DFT results

[HSE06] Ag₄SiCS₆ (Pm): calculated smallest direct gap = 1.229 eV, median energy of the optical transitions = 5.802 eV
[LDA] V2Fe (P-3m1), on the lattice of V2Ru: density of states within about 0.2 eV of the Fermi level = 1.235 states/eV per atom, mean Fermi velocity = 2.574 10⁵ m/s, largest spin moment on one atom = 0.000 μB
[WC] Ru6Al4SiGe (C2/m), +1% uniaxial strain along [100]: density of states within about 0.4 eV of the Fermi level = 0.573 states/eV per atom
[GW (G₀W₀@PBEsol)] C₆H₂Br₂N₂O (P2₁2₁2₁), at 3 gigapascals: calculated band gap = 3.53 eV
[PBEsol] Zn₄O₃Se (I4̄2m): elastic constant C33 = 127.7 GPa, elastic constant C44 = 51.75 GPa, Poisson's ratio (Hill average) = 0.365, longitudinal speed of sound in a polycrystal = 5.295 km/s, transverse speed of sound in a polycrystal = 2.439 km/s, elastic Debye temperature = 340.1 K
[HSE06] Rh₂PuSi₂ (I4/mmm) (remark: not the ground state): calculated band gap = 0.00 eV
[CHGNet 0.3.0 (machine-learned potential)] Sb2RuFeO6 (Cm), -4.5% uniaxial strain along [100] (remark: doubtful: it relaxed to a cell whose proportions differ from the given one's by over 8%): volume = 14.3 Å³/atom
[r2SCAN] AsTe (Fm3̄m), applied [001]–[110] shear of +1.2%: mean distance to the nearest neighbour = 2.952 Å, shortest distance from As to its first shell of neighbours = 2.952 Å, longest distance from As to its first shell of neighbours = 2.952 Å
[LDA] CuAgSe (P6₃/mmc): volume = 16.4 Å³/atom; vs lab value: CuAgSe (Pmmn): volume 17.57 Å³/atom (diffraction)
[LDA] ReLi₂I₆ (P3̄1m) (remark: not the ground state): net magnetic moment = 0.33 μB/atom
[WC] Sc₃Sb₂Bi (P6₃/mmc) (remark: doubtful: it includes the strain energy of another functional's geometry): formation energy = -0.91 eV/atom
[MACE-MPA-0 (machine-learned potential)] Mg6ZnAl (Amm2): energy relative to the P4/mmm order = 0.034 meV/atom
[AM05] TiZr₃Se₈ (Cmmm) (remark: doubtful: it includes the strain energy of another functional's geometry): formation energy = -1.16 eV/atom
[r2SCAN] Sc2InAlN4 (P4mm): volume = 11.1 Å³/atom
[r2SCAN] SrHgGeSe4 (Ama2), at 1 GPa: hole mass (harmonic mean over directions) = 0.591 m_e
[PBEsol] Fe5Co3PtNi (P4mm), -0.5% uniaxial strain along [110]: mean transverse strain = 0.184 %